Calculated properties

Calculations on NaTeF5 (Pnma) with derived from diffusion Monte Carlo on cohesion (with LDA's fixed nodes) and from the RPA on formation and cohesion (on r²SCAN's orbitals) yield a RPA underestimation of the cohesive energy of 0.09 eV atom⁻¹.

Experimentally, CaO (Fm-3m) has a smallest direct gap of 7.08 eV (assigned to Γ though others put the least direct gap at X, at an unstated temperature) and a density of 3.4 g/cm³ (298 K). Calculations on CaO with HSE06 yield a theoretical Eg^dir of 5.73 eV, a density of 3.37 g/cm^3 and a ΔE vs. competing phases of -919 meV/atom.